Calculated properties

SrI2 (strontium diiodide) (space group Pbca) by HSE06 hybrid DFT → theoretical Eg^dir 4.94 eV, theoretical SOC-corrected band gap 4.59 eV, theoretical smallest direct gap including spin–orbit coupling (SOC) 4.59 eV
PrCo3P2 (space group Pmmn) by r2SCAN meta-GGA → DOS at the Fermi level 0.49 per eV per atom
BaSrOSe (space group Pca21) by r2SCAN+rVV10 → heat of formation -2.57 eV atom⁻¹
SnCuTe2 (space group P2/m) by r2SCAN+rVV10 → ⟨ε2^inter⟩ (800–2500 nm) 19
CsPO2S (space group P-1) by r2SCAN+SOC → valence-band spin-splitting energy 0.00 meV, valence-band spin-splitting coefficient α 0.00 eV Å, SOC-induced conduction-band spin splitting 0.00 meV, conduction-band spin-splitting constant α 0.00 eV Å
CuNi3La3 (space group Cmcm) by r2SCAN meta-GGA → real relative permittivity (n² − k²) at 633 nm -1.2, absorptive part ε2 of the complex permittivity for 633 nm light 23
Ag6BaGe2 (space group P4/mmm) by r2SCAN meta-GGA → absorptive part of the interband relative permittivity at 3 eV 7.1, absorptive part of the interband relative permittivity at 5 eV 4.8
BaPt4P6 (space group C2/c) by r2SCAN meta-GGA → energy separation between the two highest valence bands 0.21 eV
Pt2LaSb2 (space group P4/nmm) by r2SCAN meta-GGA → absorptive part of the interband relative permittivity at 3 eV 11, absorptive part of the interband relative permittivity at 5 eV 7.6
BeYKF6 (space group P2_1/m) by r2SCAN shifted to the HSE06 gap → index of refraction at 54° to the a-axis for a wavelength of 589 nm 1.44, principal index of refraction at λ = 589 nm with vibration direction 31° from c 1.45, refractive index along the b axis at 589 nm 1.45
MnGeO4 (space group Cmmm) by HSE06 hybrid DFT → theoretical bandgap 2.16 eV
Ga8NiSc2 (space group P4/mmm) by r2SCAN meta-GGA → atomic volume 16.3 Å³/atom
K2PuO4(O2) (space group C2/m) by r2SCAN shifted to the HSE06 gap → refractive index in the long-wavelength limit 1.75, ε_inf 3.07, n(589 nm) 1.81, birefringence in the long-wavelength limit 0.251, 589 nm birefringence 0.247, direct optical absorption onset E_onset at 1 μm⁻¹ 2.91 eV
Al2InZnY4 (space group R-3m) by r2SCAN meta-GGA (remark: metallic, and in good metals electrons carry most of the heat) → B/G ratio 1.71, speed of longitudinal sound waves 4.76 km s⁻¹, shear wave velocity 2.73 km s⁻¹, vm 3.03 km s⁻¹, ΘD 313 K, lower limit of lattice thermal conductivity 0.68 W m-1 K-1
SbO5P (space group P2_12_12_1) by r2SCAN meta-GGA → bulk modulus 81 GPa
GaPd2Sc2 (space group C2/c) by r2SCAN meta-GGA → CIE L* 76, CIE a* 4, color parameter b* 10, chroma in the CIE L*a*b* colour space 11
monoclinic potassium hexabromotellurate(IV) by HSE06 hybrid DFT → theoretical Eg^dir 3.02 eV, theoretical SOC-corrected band gap 2.58 eV, theoretical smallest direct gap including spin–orbit coupling (SOC) 2.70 eV [experiment: optical gap 2.17 eV (optical)]
Ga2HgSe2 (space group R-3m) by r2SCAN+rVV10 shifted to the HSE06 gap → refractive index in the long-wavelength limit 2.77, ε_inf 7.66, n(589 nm) 3.15, birefringence in the long-wavelength limit 0.015, 589 nm birefringence 0.114, direct optical absorption onset E_onset at 1 μm⁻¹ 2.07 eV
PdAgAs2O7 (space group C2) by r2SCAN meta-GGA → mean Bader effective charge QB of Ag 0.84 e, mean Bader effective charge QB of Pd 1.40 e, mean Bader effective charge QB of As 2.79 e, mean Bader effective charge QB of O -1.12 e
MoCrSe4 (space group P-6m2) by r2SCAN+rVV10 → bulk modulus 44 GPa
Bi6AgS9 (space group C2/m) by r2SCAN+rVV10 → mean Bader effective charge QB of Ag 0.49 e, mean Bader effective charge QB of Bi 1.27 e, mean Bader effective charge QB of S -0.90 e
AgMg7 (space group I4/mmm) by r2SCAN meta-GGA → Ag 4d electron count per atom (filled states) 9.9, occupied Ag 4d band centre relative to EF -5.27 eV
Cu3NiTi8 (space group P4/mmm) by r2SCAN meta-GGA → Ti 3d electron count per atom (filled states) 3.0, occupied Ti 3d band centre relative to EF -1.48 eV, Ni 3d electron count per atom (filled states) 8.8, occupied Ni 3d band centre relative to EF -2.57 eV, Cu 3d electron count per atom (filled states) 9.7, occupied Cu 3d band centre relative to EF -3.52 eV
WBa3N4 (space group Pnma) by HSE06 hybrid DFT → theoretical bandgap 3.11 eV